Computed values

crystal & space group & case & theory & remark & V/N [A^3/atom] & measured \\
\hline
Ce2S2Te & I4/mmm & - & PBEsol & - & 26.5 & - \\
C4H8I4Sn & P-421c & +1.5% biaxial strain in the (110) plane & MACE-MPA-0+D3(BJ) (machine-learned potential) & doubtful: it relaxed to a cell whose proportions differ from the given one's by over 8% & 18.6 & unstrained C4H8I4Sn (P-421c): volume 19.25 Å³/atom (298 K, diffraction) \\
NbTaCaBaO6 & F-43m & +3% uniaxial strain along [001] & MACE-MPA-0 (machine-learned potential) & - & 13.9 & - \\
chalcopyrite magnesium silicon phosphide & - & -3% uniaxial strain along [110] & PBEsol & - & 20.6 & unstrained MgSiP2 (I-42d): volume 20.65 Å³/atom (diffraction) \\
MnPdTe & R3m & - & SevenNet-0 (machine-learned potential) & - & 21.0 & - \\
CdS & R3m & - & Stillinger-Weber (force field) & - & 24.8 & CdS (F-43m): volume 24.81 Å³/atom (diffraction) \\
Ta4HfCN4 & R3m & - & MACE-MPA-0 (machine-learned potential) & - & 11.2 & - \\
In4Co3FeTi8 & P1 & at 8 GPa & r2SCAN & - & 15.7 & - \\
AlPt3 & Pm-3m & - & LAK & - & 15.1 & - \\
Cu2MgGeTe4 & I-4 & - & r2SCAN & - & 28.4 & - \\
Ga3AlO6 & R3 & - & GFN1-xTB (tight binding) & - & 10.3 & - \\
Zn4PdU & F-43m & - & r2SCAN & - & 16.8 & - \\
orthorhombic lead chloride & - & - & PET-OMat-S (machine-learned potential) & - & 28.2 & volume 25.91 Å³/atom (diffraction) \\
Ga3BP4 & I-42m & at 3 GPa & r2SCAN & - & 17.3 & - \\
In2GaAl2N5 & I-4m2 & - & r2SCAN & - & 12.5 & - \\
CdI2-type hafnium diselenide & - & +4.5% uniaxial strain along [1-100] & r2SCAN+rVV10 & - & 25.9 & - \\
Ti2Sc2O7 & Fd-3m & at 4 GPa & PBEsol & - & 10.4 & - \\
AlGa2B2P5 & R3m & R3m order with 29% unlike pairs & r2SCAN & - & 16.8 & - \\
ZnLaCa & I4mm & - & MACE-MPA-0 (machine-learned potential) & - & 31.0 & - \\
HgZn4S2Te3 & R3m & +0.5% biaxial strain in the (0001) plane & PBEsol & - & 25.7 & - \\
Al4CuCo2Ru & R-3m & - & PBEsol & - & 12.2 & - \\
Zr3C2N & Immm & - & r2SCAN & - & 12.8 & - \\
Pt6Ta7 & R-3m & - & PBEsol & - & 16.5 & - \\
Al3CoTi4 & Cm & - & PBEsol & - & 15.1 & - \\